First-principles data

GeSi4C5 [#156], +1% biaxial strain parallel to (0001) by PBE => calculated band gap 1.46 eV
CdMg [#221] by PBE => calculated band gap 0.00 eV
Bi2Sb4Se3Te6, sheet, +1% biaxial strain in its plane by r2SCAN => calculated band gap 0.79 eV
Al4TeSeS2 [#156], +1% biaxial strain parallel to (0001) by PBE => calculated band gap 0.63 eV
In3AlO6 [#146] by HSE06@PBE => calculated band gap 3.06 eV
GaBAs2 [#160] by HSE06@PBE => calculated band gap 0.91 eV
Sn2CSi5 [#35], -3% axial strain in the [100] direction by PBE0 => calculated band gap 0.00 eV
TmAgGe [#189], -3% biaxial strain parallel to (0001) by LDA => calculated band gap 0.00 eV
Hf3ZrO8 [#71] by r2SCAN => calculated band gap 4.24 eV
SrCa3F8 [#221], +3% strain along [111], no Poisson relaxation by LDA (VWN) => calculated band gap 6.66 eV
Mg2ZrGeO6 [#25] by LDA => calculated band gap 2.36 eV
Mo2Se3Te [#164], P-3m1 ordering, 6% unlike pairs by HSE06@PBE => calculated band gap 0.83 eV; vs experiment: Mo2Se3Te (alloy, P63/mmc): optical gap = 1.42 eV (1 layer, photoluminescence peak)
TaMoS4 [P-6m2], -3.6% biaxial strain in the (0001) plane, other dimensions held by optB88-vdW => calculated band gap 0.00 eV
ScHfCo2 [#221] by LDA (VWN) => calculated band gap 0.00 eV
Ni3SnPbS2 [#166], +3% biaxial (0001) strain at constant perpendicular cell length by r2SCAN => calculated band gap 0.00 eV
TiGe [F-43m] by HSEsol => calculated band gap 0.63 eV
LiBrF [#139] by HSE03 => calculated band gap 1.20 eV
Sb2RuFeO6 [C2/m] by HSE03 => calculated band gap 0.00 eV
Ga2AlP2As [#44] by PBE+D3(BJ) => calculated band gap 1.55 eV
SrZrN2 [#166], -2.4% biaxial strain parallel to (0001) by SCAN => calculated band gap 0.36 eV
Fe2P-type Pt2Ge, +0.75% axial strain in the [1-100] direction by optB86b-vdW => calculated band gap 0.00 eV
GaAlAsSb [#160] by RPBE => calculated band gap 0.00 eV
BaCaSb4 [#6], +1.6% biaxial strain parallel to (001) by r2SCAN => calculated band gap 0.00 eV
CuAu-ordered Ga2PAs [P-4m2], +1.6% biaxial strain in the (001) plane by HSE06@PBE => calculated band gap 1.33 eV; vs experiment: unstrained Ga2PAs (alloy, F-43m): band gap = 2.0 eV (300 K)
Ti4AgCu3 [#38] by PBEsol => calculated band gap 0.00 eV
α-AlH3, -2% axial strain in the [0001] direction by LDA => calculated band gap 2.34 eV; vs experiment: unstrained AlH3 (R-3c): optical gap = 3.72 eV (powder, UV-vis diffuse reflectance absorption edge)
Ga3PSb2 [#44] by GW (G₀W₀@PBE) => calculated band gap 0.79 eV
Al3As2Sb [Imm2], +2.4% uniaxial strain along [100] by LDA => calculated band gap 1.11 eV
rutile-type RhO2 by BLYP => calculated band gap 0.00 eV
GeSi5N8 [#6], -3% axial strain in the [010] direction by HSE06@PBE => calculated band gap 5.41 eV
TiW [#65], shear strain of +2.4% between the [010] and [100] directions by PBEsol => calculated band gap 0.00 eV
Ga3AlN4 [#156], +0.5% biaxial strain parallel to (0001) by HSE06@PBE => calculated band gap 3.81 eV; vs experiment: Al0.25Ga0.75N (alloy, amorphous): optical gap = 4.1 eV (film, from transmission cutoff near 300 nm, UV-visible transmission)